## Hf3WCo2Ge3 (Amm2)
HSE06 hybrid DFT results
volume: 15.6 Å³ per atom

## AgAlSiTe2Se2 (C2), C2 order with 33% unlike pairs
HSE06 hybrid DFT results
volume: 28.8 Å³ per atom

## B3 Ru2 (#194), at 15 GPa
r²SCAN+rVV10 results
volume: 8.9 Å³ per atom
experiment: B3 Ru2 (P63/mmc) at ambient pressure: volume = 9.36 Å³/atom (diffraction)

## Cu1 In2 Ni2 (#164), (0001) in-plane biaxial strain of -3%
GGA-PBEsol results
volume: 15.0 Å³ per atom

## wurtzite cadmium(II) selenide (#186), ε_[1-100] = -1.2%, uniaxial
OFR2 results
volume: 28.2 Å³ per atom
experiment: unstrained CdSe (P63mc): volume = 28.05 Å³/atom (diffraction)

## Al1 Cu1 Zr1 (#74)
GGA-PBEsol results
volume: 15.9 Å³ per atom

## Ca4 Mg1 S1 Te4 (#71)
HSE06 hybrid DFT results
volume: 29.5 Å³ per atom

## TaWSSe3 (P-3m1), at 6 GPa
rVV10 results
volume: 19.5 Å³ per atom

## Ag1 Al4 Ni3 (#123)
GGA-PBEsol results
volume: 12.7 Å³ per atom

## Ir1 Ni2 Si4 (#166)
DFT-LDA results
volume: 13.2 Å³ per atom

## In1 Sb1 Te2 (#12), at 2 GPa
MS-PBEl results
volume: 35.0 Å³ per atom

## Se6 Te1 Zn7 (#160)
SevenNet-l3i5 (machine-learned potential) results
volume: 24.5 Å³ per atom

## Fe1 S4 V2 (#12)
r2SCAN meta-GGA results
remark: doubtful
volume: 15.6 Å³ per atom

## Se4 V3 (#2), ε_[001] = +1.5%, uniaxial
GGA-PBEsol results
volume: 17.1 Å³ per atom
experiment: unstrained Se4 V3 (C2/m): volume = 18.24 Å³/atom (diffraction)

## Al7 Co2 Ni3 Pt2 (#123), (001) in-plane biaxial strain of +1%
HSE06 hybrid DFT results
volume: 12.4 Å³ per atom

## MgCd2HgS4 (I-42m)
GGA-PBEsol results
volume: 24.4 Å³ per atom

## Hf5 Sc1 (#8), at 1 GPa
HSE06 hybrid DFT results
volume: 22.7 Å³ per atom

## Cr2 Mo1 N4 V1 (#187), (0001) in-plane biaxial strain of -1.5%
HSE06 hybrid DFT results
volume: 8.3 Å³ per atom

## Cd1 Ce1 Ni1 (#189)
r²SCAN+rVV10 results
volume: 20.0 Å³ per atom

## TaW2S4Se2 (Cm)
rev-vdW-DF2 results
volume: 19.2 Å³ per atom

## D03 Cu3Sn, at 8 GPa
AM05 results
volume: 13.1 Å³ per atom
experiment: Cu3Sn (Cmcm) at ambient pressure: volume = 14.29 Å³/atom (293 K, diffraction)

## Al5 Ni1 Pt4 (#156)
r2SCAN meta-GGA results
volume: 14.7 Å³ per atom

## MgCdHg2Se4 (P3m1), P3m1 order with 30% unlike pairs
PET-OMat-S (machine-learned potential) results
volume: 29.6 Å³ per atom

## Bi1 Ca5 O2 P1 (#8)
MACE-MPA-0 (machine-learned potential) results
volume: 23.3 Å³ per atom